According to Stillinger-Weber (force field), zinc(II) selenide (ZnSe) (-1% uniaxial strain parallel to [001]) has an atomic volume of 22.7 A^3/atom. Experimentally, unstrained ZnSe (F-43m) has a volume of 22.76 Å³/atom (diffraction). At the PET-OMat-S (machine-learned potential) level, KLiTe (space group P4/nmm, tetragonal) (pressure: 2 GPa) shows an atomic volume of 27.9 A^3/atom. In experiments on KLiTe (P4/nmm) at ambient pressure, the volume is 30.12 Å³/atom (diffraction). According to PBE, Cu3Au-type Pt3Sn (pressure: 2 GPa) has an atomic volume of 16.7 A^3/atom. As measured, Pt3Sn (Pm-3m) at ambient pressure has a volume of 16.00 Å³/atom (diffraction). At the r²SCAN level, potassium auride oxide (K3AuO) (space group Pm-3m, cubic) shows an atomic volume of 28.6 A^3/atom. When K3AuO (Pm-3m) is measured, the volume is 28.78 Å³/atom (diffraction). According to PBEsol, cubic BaF2 (space group Fm-3m) (+3% uniaxial strain along [110]) has an atomic volume of 19.8 A^3/atom. When unstrained BaF2 (Fm-3m) is measured, the volume is 19.86 Å³/atom (diffraction). According to optB88-vdW, rorisite (CaClF) (space group P4/nmm, tetragonal) has an atomic volume of 17.1 A^3/atom. When it is measured, the volume is 17.23 Å³/atom (diffraction). At the PET-OMAD-S (machine-learned potential) level, Al3N2P (space group P3m1, trigonal) shows an atomic volume of 13.2 A^3/atom. At the r²SCAN level, AgMo3 (space group Pm-3m, cubic) shows an atomic volume of 15.7 A^3/atom. At the PBEsol level, gallium(III) phosphide (GaP) shows an atomic volume of 20.1 A^3/atom. When GaP (F-43m) is measured, the volume is 20.24 Å³/atom (diffraction). At the PET-OMat-S (machine-learned potential) level, InB3N4 (space group P-43m) shows an atomic volume of 8.2 A^3/atom. According to r²SCAN, β-cristobalite SiO2 (space group I-42d) (+2.25% biaxial strain in the (001) plane) has an atomic volume of 15.6 A^3/atom. Experimentally, unstrained SiO2 (P3121) has a volume of 12.58 Å³/atom (diffraction). According to r²SCAN, ScInN2 (space group P4/mmm) (-3% biaxial strain in the (001) plane) has an atomic volume of 11.7 A^3/atom. According to PET-OMAD-S+D3(BJ) (machine-learned potential), beta-CdH2O2 (+1% (0001) biaxial strain) has an atomic volume of 9.5 A^3/atom. In the lab, unstrained CdH2O2 (Cm) shows a volume of 9.85 Å³/atom (diffraction). At the r²SCAN level, SnTiY (space group P4/nmm, tetragonal) shows an atomic volume of 24.1 A^3/atom. According to PET-OMAD-S (machine-learned potential), C4Ta3Zr (space group Pm-3m, cubic) has an atomic volume of 11.3 A^3/atom. At the LDA level, In3P2Sb (space group I-4m2, tetragonal) shows an atomic volume of 27.4 A^3/atom.